Calculated properties

When Hf₂TaN₃ (#71) is calculated with PET-MAD-S 1.6 (machine-learned potential) (remark: without LO-TO splitting), the highest zone-center phonon is 515 cm-1. When Cs₂K₃NaH₄F₂ (#5) ((001)-plane biaxial strain: +0.5%) is calculated with DFT-r2SCAN, the energy relative to the unstrained cell is 0.113 meV/atom and the mean in-plane stress, positive in tension is 0.152 GPa. We ran DFT (LDA) on CaSn₂Sb (#123) ((001) plane strained biaxially by -4.5%, remaining dimensions unchanged) and found that its lowest optical phonon at the zone centre (negative if imaginary) is 74.71 cm⁻¹. We ran rMGGAC on Ga₅As₄Sb (#119) (at the lattice parameters of In₅As₄Sb) and found that its calculated smallest direct gap is 0.492 eV. When InGa₄Sb₅ (#44) is calculated with DFT-HSE06, the calculated smallest direct gap is 0.548 eV and the hole mass (harmonic mean over directions) is 0.078 m_e. We ran DFT (LDA) on VPd₃Cu₂ (#123) and found that its density of states within about 0.2 eV of the Fermi level is 0.771 states/eV per atom. We ran SevenNet-0 (machine-learned potential) on BaPt₂Ga₂ (#139) and found that its bulk modulus is 89 GPa. When CaScTiPt₂ (#119) is calculated with PET-OMAD-S (machine-learned potential), the lowest optical phonon at the zone centre (negative if imaginary) is 90.67 cm⁻¹. When Pb₅SnS₄Se₂ (#164) is calculated with mTASK, the electron effective mass is 0.22 m_e. We ran PET-OMat-S (machine-learned potential) on Co₂MnSn (#225) and found that its formation energy is -0.1 eV/atom. Experimentally, Co2MnSn (Fm-3m) has a formation enthalpy of -62.5 kJ/mol (give or take 0.029, at 298 K, by direct synthesis calorimetry). We ran optB88-vdW on LaIBr₂ (#36) and found that its volume is 35 Å³/atom. When Mg₃HgS₄ (#215) ((110)-plane biaxial strain: +2%) is calculated with DFT-r2SCAN, the lowest optical phonon at the zone centre (negative if imaginary) is 56.98 cm⁻¹, the mean electronic relative permittivity is 4.636 and the long-wavelength refractive index (mean over directions) is 2.153. When MgZnPb2Br8 (C2/m) is calculated with vdW-DF-cx+U (remark: doubtful: it includes the strain energy of another functional's geometry), the energy of mixing from MgPbBr4 and ZnPbBr4 in the P2/m structure is 0.809 meV/atom. When Nb4Co3Ir (I4/mmm) (-4.5% uniaxial strain along [110], other dimensions held) is calculated with DFT-PBEsol (remark: without LO-TO splitting), the highest zone-center phonon is 307 cm-1. We ran PET-OMat-S (machine-learned potential) on NbAlN2 (I41/amd) and found that its volume is 10 Å³/atom. When SrAlInSnO6 (R3) is calculated with DFT-r2SCAN (remark: without LO-TO splitting), the highest zone-center phonon is 605 cm-1. When Pd₃Cu₅ (#65) (+0.8% [001] uniaxial strain) is calculated with DFT-PBEsol, the lowest optical phonon at the zone centre (negative if imaginary) is 73.34 cm⁻¹. We ran DFT-r2SCAN on YGaN₂ (#115) and found that its lattice constant a is 3.474 Å, its lattice constant c is 4.857 Å, its density is 5.288 g/cm³ and its mean distance to the nearest neighbour is 2.073 Å. When PbZn₃S₃Te (#156) (at the lattice parameters of HgZn₃S₃Te) is calculated with DFT-PBEsol, the lowest optical phonon at the zone centre (negative if imaginary) is -30.84 cm⁻¹. When Al₄PBiSb₂ (#160) is calculated with PET-MAD-S 1.6 (machine-learned potential), the shear modulus (Hill average) is 30.53 GPa, the Young's modulus (Hill average) is 77.18 GPa, the elastic constant C11 is 97.17 GPa, the elastic constant C12 is 33.75 GPa, the elastic constant C13 is 28.93 GPa and the elastic constant C33 is 114.0 GPa. When barium yttrium oxide (#227) ((110)-plane biaxial strain: +2.25%) is calculated with DFT-PBEsol, the volume is 18 Å³/atom. We ran DFT-r2SCAN on Sn₄C₃Ge (#121) and found that its formation energy is 0.7 eV/atom. We ran SCAN on RbKSeS (#156) and found that its formation energy is -1.1 eV/atom. When MgHgZn₂O₄ (#25) is calculated with PET-OMAD-S+D3(BJ) (machine-learned potential), the volume is 13 Å³/atom. When delta-AuSn is calculated with DFT-PBEsol, the resistivity at 300 K is 11 μΩ cm. When it is measured, the resistivity is 11.1 μΩ cm (298 K). When MgZrRhZn (#216) is calculated with DFT-PBEsol, the volume is 17 Å³/atom. We ran DFT-PBEsol on Mg₂Nb₂Se₇ (#12) and found that its bulk modulus is 32 GPa. When IrAlO₄ (#109) is calculated with DFT-HSE06, the bulk modulus is 266 GPa. We ran DFT-PBEsol on BaMg₂Cu (#160) and found that its elastic Debye temperature is 194.5 K. When LaCoNiP₂ (#119) ((001)-plane biaxial strain: +1%) is calculated with DFT-HSE06, the density of states within about 0.2 eV of the Fermi level is 0.327 states/eV per atom, the spin polarisation near the Fermi level is -5.59 %, the largest spin moment on one atom is 1.780 μB, the energy relative to the unstrained cell is 1.772 meV/atom and the mean in-plane stress, positive in tension is 1.738 GPa. When SnSiGe2 (R3m) (+3% biaxial strain in the (0001) plane) is calculated with SevenNet-l3i5 (machine-learned potential), the volume is 26 Å³/atom. We ran r2SCAN0 on Cd₂Hg₂SSeTe₂ (#38) and found that its energy of mixing from Hg4SSeTe2 and Cd4SSeTe2 in the Amm2 structure is -1.723 meV/atom.